At the r2SCAN meta-GGA level, Heusler Co2MnGa in Fm-3m, #225 shows a heat of formation of -0.2 eV atom⁻¹. Experimentally, it has a formation enthalpy of -120 kJ/mol (powder, 298 K, high-temperature direct synthesis calorimetry).
At the r2SCAN meta-GGA level, Zr4Al2S in I-42d, #122 shows a heat of formation of -0.7 eV atom⁻¹.